{"formula": "Li₃Co₄MnO₈", "sg": "P-1", "xc": "r²SCAN", "remark": "the magnetic order is undecided", "maximum magnetic moment on an individual atom [μB]": 2.54, "spontaneous magnetization [T]": 0.50, "energy by which FM order is favored over the best competing order [meV per magnetic atom]": -73}
{"formula": "Sr₂FeRuO₆", "sg": "I4/m", "xc": "r²SCAN", "maximum magnetic moment on an individual atom [μB]": 3.77, "spontaneous magnetization [T]": 0.00, "energy by which FM order is favored over the best competing order [meV per magnetic atom]": -90}
{"formula": "LaNi₆P₂", "sg": "Cmcm", "xc": "r²SCAN", "maximum magnetic moment on an individual atom [μB]": 0.59, "spontaneous magnetization [T]": 0.00, "magnitude of the spin polarization at the Fermi level [%]": 0.0, "energy by which FM order is favored over the best competing order [meV per magnetic atom]": -12}
{"formula": "Co₂Ge (dicobalt germanide)", "sg": "Pnma", "xc": "GGA-PBE", "maximum magnetic moment on an individual atom [μB]": 0.81, "spontaneous magnetization [T]": 0.42, "magnitude of the spin polarization at the Fermi level [%]": 22, "energy by which FM order is favored over the best competing order [meV per magnetic atom]": 16}
{"formula": "Cs₃Co₂O₅", "sg": "P2₁/m", "xc": "r²SCAN+U", "remark": "the magnetic order is undecided", "maximum magnetic moment on an individual atom [μB]": 2.88, "spontaneous magnetization [T]": 0.06, "energy by which FM order is favored over the best competing order [meV per magnetic atom]": -285}
{"formula": "Ba₂MnNbO₆", "sg": "I4/mmm", "xc": "r²SCAN", "maximum magnetic moment on an individual atom [μB]": 3.24, "spontaneous magnetization [T]": 0.00, "energy by which FM order is favored over the best competing order [meV per magnetic atom]": -13}
{"formula": "double perovskite Ba₂NiOsO₆", "xc": "r²SCAN", "maximum magnetic moment on an individual atom [μB]": 1.71, "spontaneous magnetization [T]": 0.36, "magnitude of the spin polarization at the Fermi level [%]": 100, "energy by which FM order is favored over the best competing order [meV per magnetic atom]": 9, "lab value": "ordered moment = 2.13 μB (for Ni, 5 K, neutron powder diffraction in 45 kOe); Ba2NiOsO6 (P-3m1): saturation moment per atom = 0.071 μB (powder, 5 K, SQUID isothermal magnetization)"}
{"formula": "Ca₃CrSbO₃", "sg": "P6₃/m", "xc": "r²SCAN+rVV10", "maximum magnetic moment on an individual atom [μB]": 2.08, "spontaneous magnetization [T]": 0.00, "energy by which FM order is favored over the best competing order [meV per magnetic atom]": -169}
{"formula": "LiCrMnGe", "sg": "F-43m", "xc": "r²SCAN", "maximum magnetic moment on an individual atom [μB]": 3.49, "spontaneous magnetization [T]": 0.03, "magnitude of the spin polarization at the Fermi level [%]": 68}
{"formula": "LaCo₂", "sg": "P6/mmm", "xc": "r²SCAN", "maximum magnetic moment on an individual atom [μB]": 1.71, "spontaneous magnetization [T]": 0.00, "magnitude of the spin polarization at the Fermi level [%]": 0.0, "energy by which FM order is favored over the best competing order [meV per magnetic atom]": -58}
{"formula": "Y₃GaGe", "sg": "Pnma", "xc": "r²SCAN", "maximum magnetic moment on an individual atom [μB]": 0.10, "spontaneous magnetization [T]": 0.04, "magnitude of the spin polarization at the Fermi level [%]": 27, "energy by which FM order is favored over the best competing order [meV per magnetic atom]": 34}
{"formula": "LiV₅O₈", "sg": "Pmna", "xc": "r²SCAN", "maximum magnetic moment on an individual atom [μB]": 1.50, "spontaneous magnetization [T]": 0.00, "energy by which FM order is favored over the best competing order [meV per magnetic atom]": -31}
{"formula": "HfVF₆", "sg": "R-3", "xc": "r²SCAN+U", "maximum magnetic moment on an individual atom [μB]": 2.28, "spontaneous magnetization [T]": 0.00, "energy by which FM order is favored over the best competing order [meV per magnetic atom]": -1}
{"formula": "LiNbCl₃", "sg": "R3c", "xc": "r²SCAN", "maximum magnetic moment on an individual atom [μB]": 1.80, "spontaneous magnetization [T]": 0.00, "energy by which FM order is favored over the best competing order [meV per magnetic atom]": -17}
{"formula": "cubic Laves phase cerium dialuminide", "xc": "GGA-PBE", "maximum magnetic moment on an individual atom [μB]": 0.74, "spontaneous magnetization [T]": 0.17, "magnitude of the spin polarization at the Fermi level [%]": 61, "energy by which FM order is favored over the best competing order [meV per magnetic atom]": 14, "lab value": "ordered moment = 0.63 μB (for Ce, site-averaged ordered moment)"}
{"formula": "Fe5Al3", "sg": "I4/mmm", "xc": "r²SCAN", "maximum magnetic moment on an individual atom [μB]": 2.76, "spontaneous magnetization [T]": 1.38, "magnitude of the spin polarization at the Fermi level [%]": 51, "energy by which FM order is favored over the best competing order [meV per magnetic atom]": 9}
{"formula": "Fe3Co4Al", "sg": "P4/mmm", "xc": "r²SCAN", "maximum magnetic moment on an individual atom [μB]": 3.07, "spontaneous magnetization [T]": 1.90, "magnitude of the spin polarization at the Fermi level [%]": 75, "energy by which FM order is favored over the best competing order [meV per magnetic atom]": 250}
{"formula": "Na₃MnAsCl₂", "sg": "P4/nmm", "xc": "GGA-PBE", "maximum magnetic moment on an individual atom [μB]": 3.41, "spontaneous magnetization [T]": 0.00, "energy by which FM order is favored over the best competing order [meV per magnetic atom]": -424}
{"formula": "rhombohedral nickel trifluoride", "sg": "R-3c", "xc": "GGA-PBE", "maximum magnetic moment on an individual atom [μB]": 1.38, "spontaneous magnetization [T]": 0.26, "energy by which FM order is favored over the best competing order [meV per magnetic atom]": 10}
{"formula": "LaVS₃", "sg": "Pnma", "xc": "r²SCAN+rVV10", "remark": "the magnetic order is undecided", "maximum magnetic moment on an individual atom [μB]": 1.67, "spontaneous magnetization [T]": 0.24, "energy by which FM order is favored over the best competing order [meV per magnetic atom]": 0.0}
{"formula": "RbVF₃", "sg": "P6₃/mmc", "xc": "r²SCAN+U", "maximum magnetic moment on an individual atom [μB]": 2.23, "spontaneous magnetization [T]": 0.00, "energy by which FM order is favored over the best competing order [meV per magnetic atom]": -79}
{"formula": "Mn2I3Cl", "sg": "C2", "xc": "r²SCAN+U+rVV10", "maximum magnetic moment on an individual atom [μB]": 4.32, "spontaneous magnetization [T]": 0.00, "energy by which FM order is favored over the best competing order [meV per magnetic atom]": -35}
{"formula": "Li₂Mn(SO₄)F₂", "sg": "P-1", "xc": "r²SCAN", "maximum magnetic moment on an individual atom [μB]": 4.17, "spontaneous magnetization [T]": 0.00, "energy by which FM order is favored over the best competing order [meV per magnetic atom]": -4}
{"formula": "K₄CrAgAs₂", "sg": "Pmma", "xc": "r²SCAN+rVV10", "maximum magnetic moment on an individual atom [μB]": 3.74, "spontaneous magnetization [T]": 0.00, "energy by which FM order is favored over the best competing order [meV per magnetic atom]": -126}